First-principles data

According to HSE06 hybrid DFT, CuRhYLa (space group F-43m) (remark: doubtful: it includes the strain energy of another functional's geometry) has an E<sub>form</sub> of -0.54 eV per atom. According to WC, anatase-type TaNO (remark: doubtful: it includes the strain energy of another functional's geometry) has an E<sub>form</sub> of -1.91 eV per atom. According to DFT-LDA, CuNi<sub>2</sub>Co<sub>4</sub> (space group P3m1) (remark: doubtful: it includes the strain energy of another functional's geometry) has an E<sub>form</sub> of 0.02 eV per atom. At the PET-OMat-S+D3(BJ) (machine-learned potential) level, As3PSe6 (space group Cm) shows an E<sub>form</sub> of -0.06 eV per atom. According to MS-PBEl, ordered BiSbAs<sub>0.5</sub>P<sub>1.5</sub> (space group Cm) (remark: doubtful: it includes the strain energy of another functional's geometry) has an E<sub>form</sub> of 0.12 eV per atom. At the r2SCAN+D3(BJ) level, VPtSe₄ (space group #12) shows an E<sub>form</sub> of -0.59 eV per atom. According to PET-OMAD-S (machine-learned potential), Zn<sub>4</sub>La<sub>2</sub>Ge<sub>2</sub>CN (space group C2/m) has an E<sub>form</sub> of -0.33 eV per atom. According to MACE-MPA-0+D3(BJ) (machine-learned potential), ordered Mg<sub>0.4</sub>Zn<sub>0.6</sub>S<sub>0.8</sub>Se<sub>0.2</sub> (space group Imm2) has an E<sub>form</sub> of -1.06 eV per atom. According to PET-OMat-S (machine-learned potential), La<sub>4</sub>Ba (space group I4/mmm) has an E<sub>form</sub> of 0.07 eV per atom. At the r2SCAN meta-GGA level, Ni<sub>2</sub>CoRu<sub>3</sub>Fe (space group Amm2) (remark: doubtful) shows an E<sub>form</sub> of 0.17 eV per atom. At the mBEEF level, Fe<sub>3</sub>RuTi<sub>4</sub> (space group P4/mmm) (remark: doubtful: it includes the strain energy of another functional's geometry) shows an E<sub>form</sub> of -0.52 eV per atom. At the PET-OMAD-S (machine-learned potential) level, TiSrSb<sub>2</sub> (space group R-3m) shows an E<sub>form</sub> of -0.68 eV per atom. At the r2SCAN+rVV10 level, FeSc<sub>2</sub>C<sub>2</sub> (space group C2/m) (remark: doubtful: it includes the strain energy of another functional's geometry) shows an E<sub>form</sub> of -0.48 eV per atom. At the r2SCAN+rVV10 level, CuPt<sub>5</sub>PdCo<sub>4</sub>Fe (space group Pm) (remark: doubtful: it includes the strain energy of another functional's geometry) shows an E<sub>form</sub> of -0.16 eV per atom. At the WC level, PbSr<sub>3</sub>O<sub>4</sub> (space group Pm-3m) shows an E<sub>form</sub> of -2.53 eV per atom. At the r2SCAN meta-GGA level, ZnTi<sub>6</sub>As<sub>2</sub> (space group P-62m) shows an E<sub>form</sub> of -0.67 eV per atom. According to MACE-MPA-0 (machine-learned potential), Co2Pd3Mn4 (space group C2/m) has an E<sub>form</sub> of 0.00 eV per atom. At the rev-vdW-DF2 level, ordered Sn<sub>0.5</sub>Ge<sub>0.5</sub>O<sub>2</sub> (space group I4<sub>1</sub>md) (remark: doubtful: it includes the strain energy of another functional's geometry) shows an E<sub>form</sub> of -1.79 eV per atom. According to SCAN, Cu6TaVTe8 (space group P-4m2) (remark: doubtful: it includes the strain energy of another functional's geometry) has an E<sub>form</sub> of -0.28 eV per atom. According to DFT-LDA, In<sub>2</sub>ScN<sub>3</sub> (space group P-3m1) (remark: doubtful: it includes the strain energy of another functional's geometry) has an E<sub>form</sub> of -0.75 eV per atom. According to rMS-RPBEl, ZnCu<sub>2</sub>SiTe<sub>4</sub> (space group P1) (remark: doubtful: it includes the strain energy of another functional's geometry) has an E<sub>form</sub> of -0.15 eV per atom. According to MACE-MPA-0+D3(BJ) (machine-learned potential), AuAgN<sub>2</sub>O<sub>6</sub> (space group P2) has an E<sub>form</sub> of -0.29 eV per atom. According to DFT (PBEsol), TaKO<sub>3</sub> (space group C2/c) has an E<sub>form</sub> of -2.61 eV per atom. Measurements on TaKO3 (perovskite, Pm-3m) find a formation enthalpy of -1408 kJ/mol (powder, calorimetry). At the HSE06 hybrid DFT level, VTaGe (space group Pnma) shows an E<sub>form</sub> of -0.57 eV per atom.